PdIn2 (space group No. 140)
functional: HSE12s
average volume per atom: 20.6 Å³ per atom

ZrSc5Ru8In2 (space group No. 10)
functional: hybrid DFT (HSE06)
enthalpy of formation: -0.63 eV/atom

InGa4N3Bi2 (space group No. 160)
functional: MACE-MPA-0 (machine-learned potential)
enthalpy of formation: -0.03 eV/atom

CeCu2Sn2 (space group No. 139)
functional: PBEsol+SOC
density of states within about 0.2 eV of the Fermi energy: 2.120 states/eV per atom
maximum site-projected spin moment: 0.641 Bohr magnetons
magnitude of the largest atomic orbital magnetic moment: 0.786 Bohr magnetons

Ti2CuAl2 (space group No. 107), +1% isotropic strain within the (001) plane
functional: vdW-DF3-opt1
density of states within about 0.2 eV of the Fermi energy: 0.666 states/eV per atom

HfTiPtS6 (space group Cm)
functional: r2SCAN+rVV10
remark: doubtful
CBM effective mass: 0.77 m_e

CaSiCl6 (space group No. 225)
functional: PET-MAD-S 1.6 (machine-learned potential)
wavenumber of the lowest-lying optical phonon at the Brillouin zone centre (negative if imaginary): -75.18 cm-1

Hf3TaSe8 (space group R-3m)
functional: rev-vdW-DF2
enthalpy of formation: -1.18 eV/atom

H2VO3 (space group No. 15), ferromagnetic order
functional: rev-vdW-DF2
magnetic moment: 0.17 μB per atom

KNbO3 (space group No. 221)
functional: DFT (PBEsol)
average volume per atom: 12.6 Å³ per atom
experiment: KNbO3 (P4mm): volume 12.98 Å³/atom (diffraction)

corundum-type Mg4Ta2O9, +1% isotropic strain within the (11-20) plane
functional: SevenNet-l3i5 (machine-learned potential)
strain energy Es: 1.770 meV per atom
mean in-plane stress (negative in compression): 2.525 GPa

ScAgCr2O8 (space group No. 119), P = 12 GPa
functional: revM06
theoretical band gap Eg: 3.17 eV

Ba2HfTaO6 (space group P4/mmm)
functional: DFT (PBEsol)
bulk modulus B: 184 GPa

Cu2MnSiS3Se (space group No. 8)
functional: DFT (LDA)
magnetic moment: 0.62 μB per atom

CdCuO2 (space group I-42d)
functional: MS1
magnetic moment: 0.25 μB per atom

Au2CuBi (space group No. 123)
functional: DFT (PBEsol)
enthalpy of formation: 0.04 eV/atom